At the GGA-PBE level, a Na$_3$Cl$_2$Br(11-20) slab (P-6m2) (4.0 Å film) shows an E$_{vac}$ − E$_{CBM}$ of 2.2 eV.

At the GGA-PBEsol level, the (11-20) surface of ilmenite CdSnO3 (R-3) (8.2 Å film) shows an E$_{vac}$ − E$_{CBM}$ of 5.7 eV.

According to GGA-PBE, the (11-20) surface of α-LiAlO2 (R-3m) (8.5 Å film) has an E$_{vac}$ − E$_{CBM}$ of 2.4 eV.

At the GGA-PBEsol level, an ordered In$_{0.5}$Ga$_{0.5}$P$_{0.5}$Sb$_{0.5}$(11-20) slab (P3m1) (4.2 Å film) shows an E$_{vac}$ − E$_{CBM}$ of 3.8 eV.

According to rVV10, a sheet of GeCr2SiSe6 (R3) (1 layer) has an E$_{vac}$ − E$_{CBM}$ of 4.9 eV.

According to r2SCAN meta-GGA, the (110) surface of CrTaO4 (I41md) (7.0 Å film) has an E$_{vac}$ − E$_{CBM}$ of 5.1 eV.

At the r2SCAN meta-GGA level, an ordered Hf$_{0.5}$Zr$_{0.5}$Se$_2$(11-20) slab (R-3m) (9.9 Å film) shows an E$_{vac}$ − E$_{CBM}$ of 4.8 eV.

At the HSE06@PBE level, a (0 1 0)-oriented surface of Li$_2$ZnGeO$_4$ (lithium zinc germanate) (C2/m) (4.4 Å film) shows an E$_{vac}$ − E$_{CBM}$ of 3.4 eV.

At the r2SCAN meta-GGA level, the (100) surface of KLaTiO4 (P4/nmm) (3.8 Å film) shows an E$_{vac}$ − E$_{CBM}$ of 1.6 eV.

At the HSE06@PBE level, the (11-20) surface of GaAl2Sb3 (P3m1) (4.4 Å film) shows an E$_{vac}$ − E$_{CBM}$ of 3.5 eV.

At the GGA-PBEsol level, an ordered Si$_{0.5}$Ge$_{0.5}$(10-10) slab (R-3m) (5.7 Å film, hydrogen-capped) shows an E$_{vac}$ − E$_{CBM}$ of 3.3 eV.

At the vdW-DF level, a double perovskite Ba$_2$CaMoO$_6$(1 1 0) slab (6.0 Å film) shows an E$_{vac}$ − E$_{CBM}$ of 2.1 eV.

According to GGA-PBEsol, a (0 1 0)-oriented surface of HfO$_2$ (hafnia) (Pca2$_1$) (5.0 Å film) has an E$_{vac}$ − E$_{CBM}$ of 3.8 eV. In the lab, HfO2 (phase not stated) shows an electron affinity of 2.5 eV.

At the HSE06@PBE level, a (0 0 1)-oriented surface of BaCO$_3$ (barium carbonate) (Pnma) (17.7 Å film) shows an E$_{vac}$ − E$_{CBM}$ of 0.6 eV.

At the HSE03 level, a 2D sheet of Sb$_2$SeTe$_2$ (R3m) (1 layer) (remark: doubtful) shows an E$_{vac}$ − E$_{CBM}$ of 4.6 eV.

At the HSE06@PBE level, a neutral indium-on-bismuth antisite (In$_{\mathrm{Bi}}$) in a sheet of BiInSe$_3$ (35-atom cell) (remark: doubtful) shows an E$_{vac}$ − E$_{CBM}$ of 4.4 eV.

According to r2SCAN meta-GGA, a half-Heusler titanium cobalt antimonide(1 1 0) slab (F-43m) (6.2 Å film) has an E$_{vac}$ − E$_{CBM}$ of 4.2 eV.

At the rSCAN level, a (0001)-oriented film of SiO$_2$ (silicon dioxide) (about 7 Å thick, with S for the outermost O) shows an E$_{vac}$ − E$_{CBM}$ of 4.1 eV.

According to DFT-LDA, a NaLi$_2$H$_3$(10-10) slab (P-3m1) (10.5 Å film) has an E$_{vac}$ − E$_{CBM}$ of 1.1 eV.

At the HSE06@PBE level, a Ca$_2$NI(11-20) slab (R-3m) (5.6 Å film) shows an E$_{vac}$ − E$_{CBM}$ of 2.3 eV.

According to HSE06@PBE, a 2D sheet of 2H-tungsten disulphide (1 layer) has an E$_{vac}$ − E$_{CBM}$ of 3.4 eV. Experimentally, WS2 (R3m) has an electron affinity of 3.62 eV (film, 1 layer, inverse photoemission with UPS).

At the GGA-PBE level, a Li$_3$LaCSe(11-20) slab (P3m1) (4.0 Å film) shows an E$_{vac}$ − E$_{CBM}$ of 2.4 eV.

According to PBE+D3(BJ), the (10-10) surface of wurtzite CdS (P63mc) (7.1 Å film) has an E$_{vac}$ − E$_{CBM}$ of 4.3 eV. Experimentally, CdS (P63mc) has an electron affinity of 4.5 eV (approximate value).

According to GGA-PBEsol, an ordered RbCl$_{0.5}$I$_{0.5}$(1 1 0) slab (P4/mmm) (8.8 Å film) has an E$_{vac}$ − E$_{CBM}$ of 1.6 eV.